DFT results

Within HSE06 hybrid DFT, Sn5CdS6 (C2/m) is found to have a theoretical smallest direct gap of 0.732 eV.
Within ωB97X, Si (C2/m) (at 2 GPa) is found to have a theoretical smallest direct gap of 5.816 eV. When Si (Fd-3m) at ambient pressure is measured, the smallest direct gap is 3.3 eV (approximate direct optical transition threshold).
Within HSE06 hybrid DFT, Sr3SSe2 (Immm) is found to have a theoretical smallest direct gap of 3.628 eV.
Within DD-RSH-CAM, BiO6ScSr2 (#148) (at the lattice parameters of Ba2ScBiO6) is found to have a theoretical smallest direct gap of 4.578 eV.
Within EV93, montroydite (HgO) (Pnma) is found to have a theoretical smallest direct gap of 1.881 eV.
Within rSCAN, Mg3ZnO4 (P-6m2) is found to have a theoretical smallest direct gap of 3.295 eV.
Within vdW-DF-C09, ordered Ga0.5Al0.5Sb (#12) (remark: doubtful: the gap is so narrow that the bands may be crossed or inverted) is found to have a theoretical smallest direct gap of 0.465 eV.
Ag2AsBa2P (#187) was studied in B3LYP, where its theoretical smallest direct gap equals 0.958 eV.
Within HSE06 hybrid DFT, lautite (AsCuS) (#62) (remark: doubtful) is found to have a theoretical smallest direct gap of 0.870 eV.
SrSn3S4 (R-3m) was studied in DFT-LDA (remark: doubtful: the gap is so narrow that the bands may be crossed or inverted), where its theoretical smallest direct gap equals 0.115 eV.
yttrium oxide fluoride (YOF) (#14) was studied in DFT (PBEsol), where its theoretical smallest direct gap equals 5.186 eV. Experiment gives YOF (R-3m) a band gap of 7.2 eV (powder).
ordered Sc0.5Al0.5N (#166) ((0001) biaxial strain, ε = +3%) was studied in rVV10, where its theoretical smallest direct gap equals 1.749 eV.
2H-tungsten(IV) sulfide (#194) ((0001) biaxial strain, ε = +1%) was studied in DFT-LDA, where its theoretical smallest direct gap equals 1.616 eV. Experiment gives WS2 (P63/mmc) a smallest direct gap of 1.97 eV (roughly, as the A exciton's energy, at an unstated temperature, by spectroscopic ellipsometry, on exfoliated multilayer flakes).
ordered Mg0.75Cd0.25Se (#166) was studied in revPBE0+SOC, where its theoretical smallest direct gap equals 2.994 eV.
Within HSE06 hybrid DFT, Ca2PbSe3 (#164) is found to have a theoretical smallest direct gap of 2.354 eV and a hole mass (harmonic mean over directions) of 0.361 m_e.
Within PBEsol+D3, F4PbSr (#166) is found to have a theoretical smallest direct gap of 4.901 eV.
ordered Hg0.6Zn0.4S (#44) was studied in HSE06 hybrid DFT, where its theoretical smallest direct gap equals 1.256 eV.
gallium orthovanadate (GaVO4) (#82) was studied in HISS, where its theoretical smallest direct gap equals 6.088 eV.
Ca4NPTe (#63) (at the lattice parameters of Ca4NAsTe) was studied in DFT (PBEsol), where its theoretical smallest direct gap equals 0.988 eV.
Within r2SCAN meta-GGA, magnesium selenide (MgSe) (#160) (+1% uniaxial deformation along [1-100]) is found to have a theoretical smallest direct gap of 3.309 eV. Measurements on unstrained MgSe (zinc blende, F-43m) find a band gap of 4.05 eV (300 K).
F6SnSr (#148) was studied in r2SCAN meta-GGA, where its theoretical smallest direct gap equals 6.703 eV.
S4TeZr (#10) (shear strain of +5.4% between the [100] and [010] directions) was studied in DFT-LDA, where its theoretical smallest direct gap equals 1.081 eV.
Within HSE06 hybrid DFT, Pb2S3Se2Zn3 (#160) is found to have a theoretical smallest direct gap of 1.739 eV.
GaIn2P3 (#156) was studied in GLLB-SC, where its theoretical smallest direct gap equals 1.264 eV.
BaCaSr2Te4 (#10) ((100) biaxial strain, ε = +1%) was studied in HISS, where its theoretical smallest direct gap equals 2.631 eV.
zinc carbodiimide (ZnCN2) (#166) was studied in HSE06 hybrid DFT, where its theoretical smallest direct gap equals 4.700 eV.
Within HSE06 hybrid DFT, Cu2ZnTiS4 (I-42m) is found to have a theoretical smallest direct gap of 1.889 eV.
BrH4ILi2O2 (#25) (+1% uniaxial deformation along [001]) was studied in r2SCAN+D3(BJ), where its theoretical smallest direct gap equals 4.465 eV.
dicalcium diphosphate (Ca2P2O7) (#12) was studied in r2SCAN meta-GGA, where its theoretical smallest direct gap equals 6.222 eV.
Cs2PbSSe3Zn2 (#8) was studied in DD-r2SCANH, where its theoretical smallest direct gap equals 2.854 eV.
Within r2SCAN meta-GGA, InGa2Al3P6 (P-4m2) (at 1.5 GPa) is found to have a theoretical smallest direct gap of 1.915 eV.
copper(I) tetracyanoborate (CuBC4N4) (#215) (under biaxial strain of +2.4% in the (111) plane, other dimensions fixed) was studied in HISS, where its theoretical smallest direct gap equals 5.544 eV.